Computed values

- CdTlSbS (#160): WC density of states N(E) averaged over approximately E$_F$ ± 0.2 eV 0.079 states/eV per atom
- Co$_2$Al$_3$ (#164), biaxially strained by +2% in the (11$\bar{2}$0) plane: rMGGAC density of states N(E) averaged over approximately E$_F$ ± 0.2 eV 0.810 states/eV per atom
- Y4AgZn (P4/mmm): vdW-DF-C09 density of states N(E) averaged over approximately E$_F$ ± 0.2 eV 1.403 states/eV per atom
- CdSnBi2 (Fm-3m): DFT-LDA density of states N(E) averaged over approximately E$_F$ ± 0.2 eV 0.575 states/eV per atom, average Fermi velocity 8.650 10⁵ m/s
- TaVGe (#139): DFT (PBEsol) density of states N(E) averaged over approximately E$_F$ ± 0.2 eV 0.596 states/eV per atom
- TaFeGa$_5$ (#123), biaxially strained by -1.5% in the (001) plane: DFT (PBEsol) (remark: doubtful: the k-mesh, or the interpolation on it, may be too coarse) density of states N(E) averaged over approximately E$_F$ ± 0.2 eV 0.467 states/eV per atom
- Co$_2$PtAl$_4$ (#44): r2SCAN+rVV10 density of states N(E) averaged over approximately E$_F$ ± 0.2 eV 0.437 states/eV per atom
- NbCo$_2$Al (#225), constrained to the NbIr$_2$Al lattice: SOGGA density of states N(E) averaged over approximately E$_F$ ± 0.2 eV 0.295 states/eV per atom, average Fermi velocity 3.473 10⁵ m/s, degree of spin polarisation around E$_F$ 94.49 %, largest local spin magnetic moment μ$_{spin}$ 1.092 μB; vs expt.: unstrained NbCo2Al (Fm-3m): ordered moment 0.67 μB (for Co)
- tetragonal CoPtAg2Al4 (P4mm): HSE06 hybrid DFT density of states N(E) averaged over approximately E$_F$ ± 0.2 eV 0.213 states/eV per atom, degree of spin polarisation around E$_F$ -3.06 %, largest local spin magnetic moment μ$_{spin}$ 1.335 μB
- TiFeO3 (R-3c): PBEsol+SOC (remark: not the ground state) density of states N(E) averaged over approximately E$_F$ ± 0.2 eV 0.505 states/eV per atom, largest local spin magnetic moment μ$_{spin}$ 3.548 μB, magnitude of the largest atomic orbital magnetic moment 0.039 μB; vs expt.: TiFeO3 (ilmenite, R-3): ordered moment 4 μB (for Fe)
- V3Al (Cmcm): r2SCAN+rVV10 (remark: doubtful: the average over energy may be far from the value at the Fermi level itself, and can even change the other way) density of states N(E) averaged over approximately E$_F$ ± 0.2 eV 0.645 states/eV per atom
- BaCuZn$_3$ (#221), constrained to the BaPtZn$_3$ lattice: rev-vdW-DF2 density of states N(E) averaged over approximately E$_F$ ± 0.2 eV 0.631 states/eV per atom
- Zr2InN (P63/mmc), +4.5% shear strain between [0001] and [1-100]: r2SCAN meta-GGA density of states N(E) averaged over approximately E$_F$ ± 0.2 eV 0.406 states/eV per atom, energy relative to the unstrained structure 10.18 meV atom⁻¹, τ$_{shear}$ 4.114 GPa
- ThFe$_2$Si$_2$ (#139), uniaxially strained by -3.6% along [100]: DFT-LDA density of states N(E) averaged over approximately E$_F$ ± 0.2 eV 0.637 states/eV per atom
- Fe$_3$Pt (#123): HSE06 hybrid DFT density of states N(E) averaged over approximately E$_F$ ± 0.2 eV 0.331 states/eV per atom, degree of spin polarisation around E$_F$ -32.95 %, largest local spin magnetic moment μ$_{spin}$ 3.280 μB; vs expt.: Fe3Pt (Pm-3m): ordered moment 2.7 μB (for Fe)
- Hf3Pb (Cmcm), on the lattice of Hf3Sn: DFT (PBEsol) density of states N(E) averaged over approximately E$_F$ ± 0.2 eV 0.747 states/eV per atom
- PdTe$_5$ (#12), biaxially strained by -1% in the (001) plane: WC density of states N(E) averaged over approximately E$_F$ ± 0.2 eV 0.203 states/eV per atom
- YFeB (#129), P = 16 GPa: DFT (PBEsol) density of states N(E) averaged over approximately E$_F$ ± 0.2 eV 0.957 states/eV per atom, largest local spin magnetic moment μ$_{spin}$ 0.000 μB
- CaMgTl2Al (I-4m2): optB88-vdW density of states N(E) averaged over approximately E$_F$ ± 0.2 eV 0.300 states/eV per atom
- LaCuGe (#187), biaxially strained by -0.75% in the (0001) plane: HSE06 hybrid DFT density of states N(E) averaged over approximately E$_F$ ± 0.2 eV 0.446 states/eV per atom, average Fermi velocity 2.782 10⁵ m/s, energy relative to the unstrained structure 1.657 meV atom⁻¹, avg. in-plane stress (+ = tension) -1.478 GPa
- Cd2Fe3Ge (R-3m): DFT (PBEsol) density of states N(E) averaged over approximately E$_F$ ± 0.2 eV 0.810 states/eV per atom, degree of spin polarisation around E$_F$ -60.91 %, largest local spin magnetic moment μ$_{spin}$ 2.106 μB, E$_{MCA}$ (positive: easy axis, negative: easy plane) -0.071 meV atom⁻¹, magnetocrystalline anisotropy energy density (positive for an easy axis) -0.795 MJ/m³, orbital moment of the most magnetic element 0.062 μB
- Cd$_3$NbAu$_4$ (#123), constrained to the Mg$_3$NbAu$_4$ lattice: r2SCAN meta-GGA density of states N(E) averaged over approximately E$_F$ ± 0.2 eV 0.376 states/eV per atom
- CuZnO$_2$ (#156), uniaxially strained by +2% along [1$\bar{1}$00]: DFT (PBEsol) density of states N(E) averaged over approximately E$_F$ ± 0.2 eV 0.689 states/eV per atom, average Fermi velocity 2.132 10⁵ m/s, energy relative to the unstrained structure 1.178 meV atom⁻¹
- La$_5$RuSe$_4$ (#87): rMS-RPBEl density of states N(E) averaged over approximately E$_F$ ± 0.2 eV 0.861 states/eV per atom
- TiCo$_4$Ge$_3$ (#139), P = 9 GPa: DFT (PBEsol) density of states N(E) averaged over approximately E$_F$ ± 0.2 eV 0.909 states/eV per atom, degree of spin polarisation around E$_F$ -49.53 %, largest local spin magnetic moment μ$_{spin}$ 0.573 μB
- Au (#166): r2SCAN+rVV10 density of states N(E) averaged over approximately E$_F$ ± 0.2 eV 0.277 states/eV per atom, average Fermi velocity 13.59 10⁵ m/s
- YTa4Mn5 (P4/mmm): DFT (PBEsol) density of states N(E) averaged over approximately E$_F$ ± 0.2 eV 0.846 states/eV per atom, degree of spin polarisation around E$_F$ -32.72 %, largest local spin magnetic moment μ$_{spin}$ 0.355 μB
- CuZnGa2 (Cmcm), -3% biaxial strain in the (010) plane: HSE06 hybrid DFT density of states N(E) averaged over approximately E$_F$ ± 0.2 eV 0.241 states/eV per atom, energy relative to the unstrained structure 11.34 meV atom⁻¹, avg. in-plane stress (+ = tension) -3.888 GPa
- HfAu$_5$Zn$_4$ (#123), biaxially strained by -2% in the (001) plane: r2SCAN meta-GGA density of states N(E) averaged over approximately E$_F$ ± 0.2 eV 0.361 states/eV per atom, avg. in-plane stress (+ = tension) -2.012 GPa
- NbOF$_2$ (#123): r2SCAN+SOC density of states N(E) averaged over approximately E$_F$ ± 0.2 eV 0.475 states/eV per atom
- NiCuAl$_4$ (#12): HSE06 hybrid DFT density of states N(E) averaged over approximately E$_F$ ± 0.2 eV 0.315 states/eV per atom
- Sc$_2$FeRu$_3$C$_2$P$_2$ (#8), +1.6% equibiaxial strain in (100), other strain components zero: DFT (PBEsol) density of states N(E) averaged over approximately E$_F$ ± 0.2 eV 0.408 states/eV per atom, energy relative to the unstrained structure 8.847 meV atom⁻¹, avg. in-plane stress (+ = tension) 6.754 GPa